| compound | symmetry | functional | result | measured |
|---|---|---|---|---|
| LiNaMoO4 | I-4 | DFT (PBEsol) | Voigt–Reuss–Hill shear modulus 8.05 GPa; Young's modulus (Voigt–Reuss–Hill average) 22.16 GPa; elastic constant C11 38.63 GPa; elastic constant C12 23.48 GPa; elastic constant C13 27.11 GPa | - |
| Ba1 Ge3 Pt1 | #107 | OFR2 | volume per atom 21 Å^3/atom | volume 21.31 Å³/atom (293 K, diffraction) |